DFT results

In the lab, Mo (Im-3m) shows a volume of 15.59 Å³/atom (diffraction). Within EAM (force field), face-centered cubic Mo is found to have a cell volume per atom of 17.5 A^3/atom. B20 CoGe ([001]–[110] shear strain: +3.6%) was studied in LDA, where its E$_{strained}$ − E$_{unstrained}$ equals 4.659 meV per atom and its shearing stress (τ) equals 3.565 GPa. Within PBEsol, zincblende BrCu (ε = +2% along [111], all other strain components zero) (remark: doubtful) is found to have a uniaxial tensile stress (negative in compression) of 1.651 GPa. Within PBE, Bi$_{2}$FeO$_{6}$Ru (#146) ((0001) biaxial strain, ε = -3%) is found to have a theoretical band gap E$_{g}$ of 0.00 eV. Within PBEsol, Ga2AlN3 (Cm) (+3% uniaxial strain along [100]) is found to have a directional harmonic mean hole mass ⟨1/m$_{h}$*⟩⁻¹ of 0.539 mₑ, an E$_{strained}$ − E$_{unstrained}$ of 8.507 meV per atom and a uniaxial tensile stress (negative in compression) of 8.302 GPa. InN$_{2}$Sc (#123) (-3% axial strain in the [110] direction) was studied in HSEsol, where its theoretical smallest direct gap equals 2.155 eV. Ga$_{4}$PbSi (#160) was studied in r²SCAN+rVV10 (remark: doubtful: it includes the strain energy of another functional's geometry), where its formation enthalpy equals 0.19 eV/atom. Al6PAs3Sb2 (Cm) (at 8 GPa) was studied in PBE, where its largest Sb–ligand distance in the first coordination shell equals 2.590 Å and its ΔV/V equals -9.837 %. Within PBE+D4+U, CInPr$_{3}$ (#221) is found to have a magnetic moment per atom of 1.26 μB/atom. FeNbO$_{6}$Pb$_{2}$ (#123) (+0.8% axial strain in the [001] direction) was studied in PBEsol, where its magnetic moment per atom equals 0.35 μB/atom. wurtzite ZnSe (P63mc) (+3% biaxial strain in the (0001) plane, other dimensions held) was studied in vdW-DF-cx, where its E$_{strained}$ − E$_{unstrained}$ equals 17.62 meV per atom and its average of the two in-plane principal stresses (tension taken as positive) equals 3.829 GPa. Within PBEsol, As$_{2}$Ga$_{6}$P$_{3}$Sb (#8) ((010) biaxial strain, ε = -1%) is found to have a largest P–ligand distance in the first coordination shell of 2.406 Å and a perpendicular strain ε$_{⊥}$ along the (010) normal of 0.578 %. Within HSE06@PBE, CsF$_{6}$RbZr (#164) (ε = +1.5% along [1$\bar{1}$00], all other strain components zero) is found to have a theoretical smallest direct gap of 9.530 eV. In experiments on CV2 (P-3m1), a = 2.9, c = 4.587 Å (Mo2C type) and the density is 5.75 g/cm³ (Mo2C type, x-ray). Within PBEsol, CV$_{2}$ (#164) is found to have a lattice parameter along the a axis of 2.861 Å, a unit cell dimension c of 4.481 Å, a mass density of 5.953 g/cm3 and an average distance from each atom to its closest neighbor of 2.006 Å. YSc2N3 (C2/m) (+0.5% biaxial strain in the (001) plane) was studied in r2SCAN, where its cell volume per atom equals 12.6 A^3/atom. LiPS$_{4}$Zn (#82) was studied in PET-MAD-S 1.6 (machine-learned potential), where its formation enthalpy equals -0.83 eV/atom. Within LDA, AlGaTi$_{2}$ (#123) is found to have a theoretical band gap E$_{g}$ of 0.00 eV. Pd$_{3}$Rb$_{2}$Se$_{4}$ (#70) (+2% axial strain in the [010] direction) was studied in PBEsol, where its theoretical band gap E$_{g}$ equals 0.88 eV. Within rVV10, HfPtSe$_{4}$ (#10) is found to have a cell volume per atom of 24.1 A^3/atom. Within PET-OMAD-S (machine-learned potential), C$_{3}$Ge$_{2}$Pb$_{5}$ (#160) is found to have a cell volume per atom of 22.8 A^3/atom. Within rSCAN, MoReS$_{9}$W (#156) (remark: doubtful) is found to have a density of electronic states g(E) within roughly 0.4 eV on either side of the Fermi level of 0.468 states/eV per atom. Within HSE06, an ultrathin sheet of SeSn is found to have an ionisation energy of 4.54 eV. Within PBE, HfO$_{3}$Zn (#161) (remark: doubtful: it includes the strain energy of another functional's geometry) is found to have a formation enthalpy of -2.56 eV/atom. Within PBE, Cl$_{4}$CuI$_{2}$Sr$_{2}$ (#139) (1.5 GPa) is found to have a density of electronic states g(E) within roughly 0.2 eV on either side of the Fermi level of 0.459 states/eV per atom.